[DFT (PBEsol)] trigonal MgYIr2Ga2 (space group P-3m1), -2% (0001) biaxial strain: softest optical mode frequency at q = 0 (negative if unstable) = 70.47 cm-1
[DFT-LDA] trigonal ZrAs2O6F2 (space group P-3m1), P = 8 GPa (remark: without LO-TO splitting): ω_max(Γ) = 1010 cm-1
[r2SCAN meta-GGA] monoclinic Ta2RhAu3 (space group Pm): cell volume per atom = 16.6 Å^3/atom
[PET-OMat-S+D3(BJ) (machine-learned potential)] NaSnAs (space group P3m1): modulus of rigidity (Hill average) = 21.52 GPa, isotropic Young's modulus in the Voigt–Reuss–Hill (VRH) scheme = 52.48 GPa, single-crystal elastic constant C11 = 71.23 GPa, single-crystal elastic constant C12 = 19.73 GPa, single-crystal elastic constant C13 = 13.60 GPa, single-crystal elastic constant C33 = 49.58 GPa
[PET-MAD-S 1.6 (machine-learned potential)] tetragonal HfTiAu2 (space group P4mm): B0 = 134 GPa
[DFT (PBEsol)] monoclinic Ga2Al4PNAs4 (space group Cm): cell volume per atom = 19.9 Å^3/atom
[BEEF-vdW] hexagonal Mg3HgO4 (space group P-6m2): formation energy from the elements = -1.97 eV/atom
[SevenNet-l3i5 (machine-learned potential)] orthorhombic Cu2SiS3 (space group Cmc21), -2% (001) biaxial strain: softest optical mode frequency at q = 0 (negative if unstable) = 70.39 cm-1
[r2SCAN meta-GGA] WC-type ZrTe: lattice parameter a = 3.806 Å, cell parameter along the c axis = 3.868 Å, calculated density = 7.488 g cm⁻³, average nearest-neighbor distance = 2.927 Å, min. Zr–1NN distance = 2.927 Å, longest center-to-vertex distance in the Zr coordination polyhedron = 2.927 Å [experiment: a = 3.764, c = 3.86 Å (295 K, powder X-ray diffraction)]
[DFT (PBEsol)] Mg4SnZnO6 (space group P-3m1) (remark: without LO-TO splitting): ω_max(Γ) = 631 cm-1
[HSE06 hybrid DFT] Na3BiS4 (space group I-42m): theoretical bandgap = 2.40 eV
[HSE06 hybrid DFT] tetragonal Mg4NiTl (space group I422) (remark: without LO-TO splitting): ω_max(Γ) = 269 cm-1
[vdW-DF3-opt2] tetragonal SrIr2As2 (space group I4/mmm) (remark: without LO-TO splitting): ω_max(Γ) = 258 cm-1
[SevenNet-l3i5 (machine-learned potential)] monoclinic SnPbMg2SeTe3 (space group Pm): cell volume per atom = 33.8 Å^3/atom
[MACE-MPA-0 (machine-learned potential)] cubic TiCrNiAl (space group F-43m), uniaxial [001] strain of +1.2%: softest optical mode frequency at q = 0 (negative if unstable) = 185.6 cm-1
[DFT (PBEsol)] Zn5S2SeTe2 (space group R3m): electron effective mass m* = 0.10 m_e